rhombohedral AlSiS (space group R-3m), at 2 GPa | PBE0 | calculated minimum direct energy gap 3.061 eV
rock salt MgSe, -1% uniaxial strain along [111] | HSE06 | calculated minimum direct energy gap 3.560 eV | strain energy per atom 0.756 meV atom⁻¹ | tension-positive uniaxial stress -1.144 GPa; vs lab value: unstrained MgSe (zinc blende, F-43m): band gap = 4.05 eV (300 K)
orthorhombic NbMoW (space group Imma) | PBEsol | V/N 16.9 Å³ per atom
SrZn2O3 (space group Immm), -4.5% biaxial strain in the (001) plane | rigid-ion Morse (force field) | V/N 11.4 Å³ per atom
Ge6SSeTe4 (space group P3m1), -3% biaxial strain in the (0001) plane, other dimensions held | r²SCAN+rVV10 | lowest zone-center optical phonon frequency (negative if imaginary) 37.03 1/cm
orthorhombic MoAl$_{2}$ (space group Cmcm) | LAK | E$_{form}$ -0.37 eV/atom
ZrV2Ru3 (space group P4/mmm) | r²SCAN+SOC | N(E) within ~0.2 eV of E$_{F}$ 0.797 states/eV per atom
orthorhombic Cs$_{2}$P$_{2}$SO$_{5}$ (space group Imm2) | r²SCAN+D3(BJ) (remark: doubtful: it includes the strain energy of another functional's geometry) | CsPS$_{3}$–CsPO$_{3}$ mixing energy (Immm endmembers as reference) 41.71 meV atom⁻¹
cubic Mn$_{3}$Si (space group Fm-3m) | PET-OMat-S (machine-learned potential) | lowest zone-center optical phonon frequency (negative if imaginary) 224.0 1/cm
Mo2Cr3Fe (space group R-3m), at 8 GPa | HSE06 | V/N 12.1 Å³ per atom
orthorhombic Mo$_{3}$Ag (space group Immm) | HSE06 (remark: without LO-TO splitting) | highest optical phonon frequency at Γ 258 1/cm
wurtzite-kesterite Ag$_{2}$ZnSnS$_{4}$, -0.75% biaxial strain in the (001) plane | N12 | V/N 22.4 Å³ per atom
trigonal In$_{2}$Te (space group P-3m1) | r2SCAN | N(E) within ~0.2 eV of E$_{F}$ 0.285 states/eV per atom
orthorhombic HgCd$_{4}$Se$_{4}$Te (space group Imm2) | PET-OMAD-S (machine-learned potential) | K$_{0}$ 49 GPa
Hf2TiNbN4 (space group P2/m) | PBEsol | V/N 10.7 Å³ per atom
CoW (space group Pm-3m), on the lattice of CoFe | LDA | calculated band gap E$_{g}$ 0.00 eV
trigonal BaSrCa$_{2}$O$_{2}$Te$_{2}$ (space group P3m1), +1.2% biaxial strain in the (0001) plane | PBEsol | lowest zone-center optical phonon frequency (negative if imaginary) 47.13 1/cm | average high-frequency dielectric constant 4.777 | mean long-wavelength refractive index 2.186 | birefringence (n$_{e}$ − n$_{o}$) -0.037
Rb2NaLiBr4 (space group P4mm) | LDA (remark: doubtful: it includes the strain energy of another functional's geometry) | RbLiBr$_{2}$–RbNaBr$_{2}$ mixing energy (P4/nmm endmembers as reference) 3.342 meV atom⁻¹
YAuO2 (space group R-3m) | PBEsol | lowest zone-center optical phonon frequency (negative if imaginary) 95.07 1/cm | average high-frequency dielectric constant 5.738 | mean long-wavelength refractive index 2.395 | birefringence (n$_{e}$ − n$_{o}$) -0.146
orthorhombic ScZnGaGe (space group Pmmm) | PBEsol | V/N 16.4 Å³ per atom
rhombohedral MgZn$_{2}$S$_{3}$ (space group R3m), on the lattice of CdZn2S3 | HSE06 | calculated minimum direct energy gap 3.502 eV
cubic ordered Ba$_{0.5}$Sr$_{0.5}$Mg$_{2}$ (space group F-43m) | r2SCAN | V/N 32.7 Å³ per atom
hexagonal PtNi$_{5}$ (space group P-6m2), +1.5% biaxial strain in the (0001) plane, other dimensions held | MEAM (force field) | strain energy per atom 7.986 meV atom⁻¹ | mean in-plane normal stress in the tension-positive convention 6.849 GPa
LiPd2Sn (space group Fm-3m) | HSE06 | V/N 15.5 Å³ per atom; vs lab value: volume = 15.36 Å³/atom (diffraction)